DFT-r2SCAN predicts that TaAlSi (space group #43) has a net magnetization of 0.00 μB per atom.
DFT-r2SCAN predicts that Tc3Si (space group #225) has a V/N of 13.8 Å3/atom.
DFT-r2SCAN gives a (201)-oriented surface of LuSc2WRu4 (space group #123) a surface energy σ of 2.30 J/m^2.
DFT-r2SCAN gives Ti3Os5Ge2 (space group #127) a V/N of 15.2 Å3/atom.
DFT-r2SCAN predicts that arsenopyrite-type CoSb2 (spin-unpolarized) has a heat of formation of -0.08 eV/atom. Experimentally, CoSb2 (P21/c) has a formation enthalpy of -54 kJ/mol (298 K).
HSEsol gives Li8Sn11OsBr32 (space group #12) a heat of formation of -0.97 eV/atom.
DFT-HSE06 gives PbO (space group #57) a theoretical min. direct gap of 3.62 eV, a bandgap calculated with spin–orbit coupling (SOC) of 3.08 eV, a ρ of 8.51 g/cc and an energy above the convex hull of competing phases of 19 meV atom⁻¹. Experiment gives it a band gap of 2.8 eV (massicot (β), approximate value) and a density of 9.56 g/cm³ (massicot, specific gravity of mineral). Experiment gives PbO (P4/nmm) a smallest direct gap of 2.84 eV (300 K, optical absorption).
r2SCAN+rVV10 predicts that Al4Sb3As (space group #186) has a B0 of 61 GPa.